When CuBiW2O8 [P1] (+1% biaxial strain in the (001) plane) is calculated with DD-r2SCANH, the calculated minimum vertical band gap is 2.580 eV. When unstrained CuBiW2O8 (P1) is measured, the smallest direct gap is 1.95 eV (powder, optical absorption).
When Ga₂Se₃ [No. 109] (biaxially strained by +2.4% in the (001) plane) is calculated with GW (G0W0@r2SCAN), the calculated minimum vertical band gap is 3.153 eV. In the lab, unstrained Ga2Se3 (α, sphalerite, F-43m) shows a smallest direct gap of 2.1 eV.
We ran r2SCANh on AlGa₂NP₂ [No. 44] (under 2 GPa pressure) and found that its calculated minimum vertical band gap is 1.287 eV.
When NaAlMo2O8 [P-3m1] is calculated with LC-ωPBE, the calculated minimum vertical band gap is 11.33 eV, the modulus of rigidity (Hill average) is 34.89 GPa, the Young's modulus (Voigt–Reuss–Hill average) is 86.26 GPa, the elastic stiffness c11 is 160.6 GPa, the elastic stiffness c12 is 68.37 GPa and the elastic stiffness c13 is 22.10 GPa. When NaAlMo2O8 (monoclinic, C2/c) is measured, the optical gap is 4.5 eV (ceramic, diffuse reflectance).
We ran HSE on ordered Cd₀.₅Mg₀.₅Se₀.₅Te₀.₅ [No. 24] and found that its calculated minimum vertical band gap is 2.143 eV.
When ordered Sc₀.₂₅In₀.₂₅Al₀.₅N [No. 115] is calculated with HSE, the calculated minimum vertical band gap is 3.206 eV.
When AgInTe2 [I-42d] is calculated with GW (G0W0@HSE06), the calculated minimum vertical band gap is 1.092 eV. Measurements on AgInTe2 (I-42d) find a smallest direct gap of 1.12 eV (300 K, absorption).
When S₂Se₄Sn₃ [No. 156] is calculated with HSE06+D3(BJ), the calculated minimum vertical band gap is 1.731 eV.